NH4NaLi2(SO4)2 (C2): calculated and measured properties

### Volume
| source | value | notes |
|---|---|---|
| r2SCAN | 10.47 Å³/atom | calculated |
| experiment | 10.44 Å³/atom | 173 K, diffraction |